Calculated properties

[PBEsol] ZrTi3NbN5 (space group I4mm), under biaxial strain of +2.4% in the (001) plane: density of states within about 0.2 eV of the Fermi energy = 0.428 states/eV per atom, strain energy = 23.22 meV per atom, mean in-plane stress (negative in compression) = 14.55 GPa
[WC] Ti2SiGe (space group C2/m): density of states within about 0.2 eV of the Fermi energy = 0.520 states/eV per atom
[PBEsol] WReS3Se, sheet: density of states within about 0.2 eV of the Fermi energy = 0.480 states/eV per atom
[PBE] TiMoN (space group I-4m2), under biaxial strain of -0.8% in the (001) plane: density of states within about 0.2 eV of the Fermi energy = 0.569 states/eV per atom, strain energy = 2.324 meV per atom, mean in-plane stress (negative in compression) = -3.636 GPa
[r²SCAN+rVV10] Ta6CN2 (space group P312), +1.6% biaxial strain in the (10-10) plane: density of states within about 0.2 eV of the Fermi energy = 0.290 states/eV per atom
[revPBE] Rh (space group Fm-3m): density of states within about 0.2 eV of the Fermi energy = 1.400 states/eV per atom, avg. Fermi velocity v_F = 5.748 10⁵ m/s, modulus of rigidity (Hill average) = 146.9 GPa, Young's modulus (Voigt–Reuss–Hill average) = 367.0 GPa, C11 = 391.5 GPa, C12 = 169.9 GPa; vs experimental value: shear modulus = 147 GPa (fcc), Young's modulus = 386 GPa (fcc), C11 = 413 GPa (single crystal), C12 = 193.5 GPa (single crystal, 300 K)
[LDA] Fe3NiAs4 (space group Pm) (remark: doubtful): density of states within about 0.2 eV of the Fermi energy = 0.457 states/eV per atom
[SCAN] YbScSi2 (space group Amm2), +0.75% biaxial strain in the (100) plane: density of states within about 0.2 eV of the Fermi energy = 0.536 states/eV per atom, avg. Fermi velocity v_F = 3.659 10⁵ m/s
[SCAN] MgSnAs2 (space group R3m), uniaxial [0001] strain of -1.5% (remark: doubtful): density of states within about 0.2 eV of the Fermi energy = 0.048 states/eV per atom
[rSCAN] NiAs-type CrAs (space group P63/mmc): density of states within about 0.2 eV of the Fermi energy = 0.495 states/eV per atom, avg. Fermi velocity v_F = 4.879 10⁵ m/s, spin polarization ratio near the Fermi energy = 42.26 %, maximum local spin moment = 2.927 μB; vs experimental value: CrAs (MnP type, Pnma): ordered moment = 1.7 μB (for Cr, double helical order)
[PBEsol] NiAs-type MoN (space group P63/mmc), +4.5% uniaxial strain along [11-20], other dimensions held: density of states within about 0.2 eV of the Fermi energy = 0.495 states/eV per atom, avg. Fermi velocity v_F = 6.553 10⁵ m/s, strain energy = 34.42 meV per atom, σ (uniaxial, tension positive) = 24.30 GPa
[PBE] Ni (space group Fd-3m): density of states within about 0.2 eV of the Fermi energy = 2.122 states/eV per atom, spin polarization ratio near the Fermi energy = -72.16 %, maximum local spin moment = 0.650 μB; vs experimental value: Ni (fcc, Fm-3m): ordered moment = 0.6 μB (for Ni, 0 K, neutron diffraction)